Simulation summary

| compound | symmetry | method | V/N [Å³/atom] | lab value |
|---|---|---|---|---|
| HfSi2 | Fm-3m | PBEsol | 20 | HfSi2 (Cmcm): volume 16.23 Å³/atom (diffraction) |